Computed values

Ti4N3S (space group #194), spin polarization neglected; DFT (r2SCAN); V/N 10.7 Å^3/atom
K2ZnO2 (space group #72); r2SCAN+rVV10; V/N 16.4 Å^3/atom
HeSc32N32 (space group #215), spin polarization neglected; DFT (r2SCAN); V/N 11.3 Å^3/atom
InBF4 (space group Pnma); DFT (r2SCAN); V/N 15.4 Å^3/atom [lab value: volume 16.09 Å³/atom (diffraction)]
Sr2GdCu3O7 (space group #47); r2SCAN+U; V/N 12.7 Å^3/atom
Sr2CuN2 (space group I4/mmm); r2SCAN+rVV10; V/N 18.0 Å^3/atom
TaVB3 (space group Cmcm); DFT (r2SCAN); V/N 9.1 Å^3/atom
Ta2Al4C5 (space group #166); DFT (r2SCAN); V/N 11.2 Å^3/atom
stannite CZSiS (space group #121); DFT (r2SCAN); V/N 17.9 Å^3/atom [lab value: Cu2ZnSiS4 (Pmn21): volume 18.26 Å³/atom (296 K, diffraction)]
In3Te2 (space group #166); DFT (r2SCAN); V/N 30.9 Å^3/atom
Rb4PrBi(IO3)10 (space group C2); DFT (r2SCAN); V/N 17.5 Å^3/atom
Ba2NiZn (space group R3m); r2SCAN+rVV10; V/N 34.6 Å^3/atom
Ni7RhGe8 (space group #2); DFT (r2SCAN); V/N 13.6 Å^3/atom
Li3Ce4O4S4 (space group #121); DFT (r2SCAN); V/N 17.5 Å^3/atom
InB3O6 (space group #186); DFT (r2SCAN); V/N 12.3 Å^3/atom
InNb3O9 (space group Cc); r2SCAN+rVV10; V/N 12.2 Å^3/atom